Calculated properties

## K2ScV3F12 [R-3m]
HSE06 hybrid DFT results
calculated band gap Eg: 0.0 eV

## Ce3Ni6Si2 [Im-3m]
r2SCAN meta-GGA results
number of electrons in occupied 3p states per Si atom: 3.0
occupied Si 3p band center relative to the Fermi level: -3.34 eV

## ordered Hf0.5Zr0.5P [P6_3mc]
r2SCAN meta-GGA results
interband part of Im ε(ω) at a photon energy of 3 eV: 9.2
interband part of Im ε(ω) at a photon energy of 5 eV: 9.8

## MnCdS2 [P3m1]
r²SCAN shifted to the HSE06 gap results
ordinary index no at 589 nm (E ⊥ c): 2.39
refractive index for 589 nm light polarised parallel to the c-axis: 2.43

## K-type Eu2Si2O7
HSE06 hybrid DFT results
calculated min. direct gap: 2.77 eV

## Ni2CoSe6 [C2/m]
r²SCAN+rVV10 results
interband part of Im ε(ω) at a photon energy of 0.5 eV: 21
interband part of Im ε(ω) at a photon energy of 0.75 eV: 21
interband part of Im ε(ω) at a photon energy of 1 eV: 26
interband part of Im ε(ω) at a photon energy of 1.25 eV: 29
interband part of Im ε(ω) at a photon energy of 1.5 eV: 24
interband part of Im ε(ω) at a photon energy of 2 eV: 18

## Ga2CoV [P4/mmm]
r2SCAN meta-GGA results
density of states at the Fermi energy: 0.41 per eV per atom

## MgMnGeO4 [Imma]
r²SCAN+U results
mean atoms-in-molecules (AIM) basin volume for Mg: 5.5 Å3
mean atoms-in-molecules (AIM) basin volume for Mn: 9.4 Å3
mean atoms-in-molecules (AIM) basin volume for Ge: 6.4 Å3
mean atoms-in-molecules (AIM) basin volume for O: 13.8 Å3

## AlCu3Y2 [P6_3/mmc]
r2SCAN meta-GGA results
electric field gradient Vzz at Al: 0.55 ×10²¹ V/m²
ηQ(Al): 0.00
Al quadrupolar coupling magnitude: 1.95 MHz
highest zero-field quadrupole resonance frequency of the Al nuclei: 0.585 MHz

## AuMg2 [Pnma]
r2SCAN meta-GGA results
bulk modulus B: 62 GPa

## TaGaBr6 [C2/m]
r²SCAN+rVV10 results
electric field gradient Vzz at Ga: 4.20 ×10²¹ V/m²
ηQ(Ga): 0.46
Ga quadrupolar coupling magnitude: 17.4 MHz
highest zero-field quadrupole resonance frequency of the Ga nuclei: 8.98 MHz
electric field gradient Vzz at Ta: 4.43 ×10²¹ V/m²
ηQ(Ta): 0.29

## ordered LaIn0.5Al2.5 [Amm2]
r2SCAN meta-GGA results
volume per atom: 23 Å³/atom

## C12H12Br4CuN2 [P-1]
r²SCAN+rVV10 results
effective valence band density of states (300 K): 5e+20 per cm³
E(VB) − E(VB−1) in the spin channel of the valence-band maximum: 0.68 eV
energy separation between the spin-up and spin-down valence-band maxima: 0.64 eV

## Pt2CuIn [I4/mmm]
r2SCAN meta-GGA results
shear modulus G: 60.0 GPa
modulus of elasticity: 163 GPa
Poisson coefficient: 0.36
crystallographic density Dx: 15.3 g/cc
bulk modulus of elasticity: 191 GPa
universal anisotropy index A^U: 0.58

## Sn4Pd3Rh [Pm], Sn-119 Mossbauer data
r2SCAN meta-GGA results
average isomer shift relative to CaSnO3 or SnO2: 1.87 mm/s

## UCsOSe2 [P2_1/m]
r²SCAN+rVV10 results
electric field gradient Vzz at Cs: -4.70 ×10²¹ V/m²
ηQ(Cs): 0.47
Cs quadrupolar coupling magnitude: 0.390 MHz
highest zero-field quadrupole resonance frequency of the Cs nuclei: 0.082 MHz
electric field gradient Vzz at O: -1.01 ×10²¹ V/m²
ηQ(O): 0.23

## TaMnSe4 [C2/m]
r²SCAN+rVV10 results
elastic modulus c44: 32.2 GPa
elastic modulus c55: 23.6 GPa
elastic modulus c66: 14.3 GPa
elastic modulus c15: -6.6 GPa
elastic modulus c25: -1.3 GPa
elastic modulus c35: -20.7 GPa

## La3Cu2In7 [Cmmm]
r2SCAN meta-GGA results
elastic modulus c11: 124 GPa
elastic modulus c12: 45.8 GPa
elastic modulus c13: 29.9 GPa
elastic modulus c22: 110 GPa
elastic modulus c23: 43.9 GPa
elastic modulus c33: 110 GPa

## MoY3O6 [R-3]
r²SCAN+U results
electric field gradient Vzz at Y: -7.05 ×10²¹ V/m²
ηQ(Y): 0.47

## PdCo8Hf3 [R3m]
r2SCAN meta-GGA results
shear modulus G: 59.2 GPa
modulus of elasticity: 160 GPa
Poisson coefficient: 0.35
crystallographic density Dx: 11.6 g/cc
bulk modulus of elasticity: 181 GPa
universal anisotropy index A^U: 0.40

## SrAt2 [P-3m1]
r²SCAN+rVV10 results
volume per atom: 48 Å³/atom

## ordered Ba2.5Sr2.5Bi3 [Amm2]
r²SCAN+rVV10 results
mean atoms-in-molecules (AIM) basin volume for Ba: 34.4 Å3
mean atoms-in-molecules (AIM) basin volume for Sr: 23.4 Å3
mean atoms-in-molecules (AIM) basin volume for Bi: 57.8 Å3

## K2Na2Sb2F10·3H2O [Cmcm]
r2SCAN meta-GGA results
hole effective mass along b: 8.8 mₑ
hole eff. mass (c direction): 8.8 mₑ
hole mass along the a-axis: 9.5 mₑ

## TiZnBi2O6 [Amm2]
r²SCAN+SOC results
valence-band spin splitting: 22 meV
conduction-electron spin splitting: 34 meV
spin-splitting parameter α of the conduction band: 0.48 eV Å

## Al2Cu2Ni [C2/c]
r2SCAN meta-GGA results
450 nm reflectance: 51 %
550 nm reflectance: 47 %
633 nm reflectance: 44 %
650 nm reflectance: 45 %

## PdSi2P3 [Imm2]
r2SCAN meta-GGA results
remark: metallic, and in good metals electrons carry most of the heat
bulk-to-shear modulus ratio: 1.97
compressional wave velocity: 6.88 km/s
transverse speed of sound: 3.78 km/s
average sound velocity: 4.22 km/s
Debye temperature: 476 K
minimum lattice thermal conductivity: 1.2 W/mK

## La5Ru2Ga [I4/mcm]
r2SCAN meta-GGA results
number of electrons in occupied 4s states per Ga atom: 1.2
occupied Ga 4s band center relative to the Fermi level: -5.82 eV
number of electrons in occupied 4p states per Ga atom: 2.3
occupied Ga 4p band center relative to the Fermi level: -1.14 eV

## FeP3O11 [C2/c]
r²SCAN+U results
band gap pressure coefficient: 47.4 meV/GPa
calculated hydrostatic deformation potential of the gap (dE_g/dlnV): -0.62 eV
calculated slope of the minimum direct gap vs. ln(V/V0): -0.62 eV
volume dependence of the magnetic moment, ∂ln m/∂ln V: 0.00
bulk modulus of elasticity: 13.1 GPa

## WTa2Se6 [C2/m]
r²SCAN+rVV10 results
volume per atom: 22 Å³/atom

## MnPt [P4/mmm]
r2SCAN meta-GGA results
max. atomic-sphere spin moment ms: 4.04 μB
experiment: ordered moment = 4.3 μB (for Mn, at room temperature)

## Nb2RhPd6 [C2/m]
r2SCAN meta-GGA results
formation energy: -0.4 eV per atom

## ZnRh2Ta [I4/mmm]
r2SCAN meta-GGA results
average partial charge on tantalum by Bader partitioning: 1.51 e
average partial charge on rhodium by Bader partitioning: -0.91 e
average partial charge on zinc by Bader partitioning: 0.31 e